DFT results

Ho₃CO₂ (space group C2/c, #15) | DFT-r2SCAN | average volume per atom: 14.3 A^3/atom
AsO₂ (space group Pnma, #62) | r2SCAN+rVV10 | average volume per atom: 14.0 A^3/atom [lab value: volume = 13.63 Å³/atom (diffraction)]
SnCdSbP (space group Cc, #9) | HSE06+D3 | average volume per atom: 28.4 A^3/atom
InSb2S4I (space group C2/m) | DFT-r2SCAN | average volume per atom: 26.7 A^3/atom
Sn₈Cd₇MoSb₈As₈ (space group P1, #1) | r2SCAN+rVV10 | average volume per atom: 30.8 A^3/atom
Ba2PtSi3 (space group Fmmm) | DFT-r2SCAN | average volume per atom: 25.6 A^3/atom
Nb5S4 (space group I4/m) | r2SCAN+D4 | average volume per atom: 17.1 A^3/atom
VMgO₃ (space group Pnma, #62) | r2SCAN+U | average volume per atom: 9.5 A^3/atom [lab value: VMgO3 (Cmmm): volume = 13.88 Å³/atom (diffraction)]
Sr₇HfB₆O₁₈ (space group R-3, #148) | DFT-HSE06 | average volume per atom: 13.5 A^3/atom
Sc4V23CuGe24 (space group C2) | DFT-r2SCAN | average volume per atom: 15.1 A^3/atom
AuRh₃La₆ (space group P2₁/m, #11) | DFT-r2SCAN | average volume per atom: 29.7 A^3/atom
Bi₄O₄Se₃ (space group Amm2, #38) | HSEsol | average volume per atom: 19.1 A^3/atom